Task: estimate the HSE06 result for MgZrS₂ [#194].
Answer: average volume per atom 17 Å^3/atom

Q: What does GGA-PBEsol give for Ni ((110)-plane biaxial strain: +1.5%)?
A: The average volume per atom is 11 Å^3/atom.
Experimentally, unstrained Ni (Fm-3m) has a volume of 10.94 Å³/atom (293 K, diffraction).

Q: What does SCAN give for SiGe₃ [#156] ((0001)-plane biaxial strain: +1.5%)?
A: The average volume per atom is 23 Å^3/atom.

Q: What does r2SCAN+rVV10 give for MnPdSeS₃ [#8] (-0.8% [010] uniaxial strain)?
A: The average volume per atom is 19 Å^3/atom.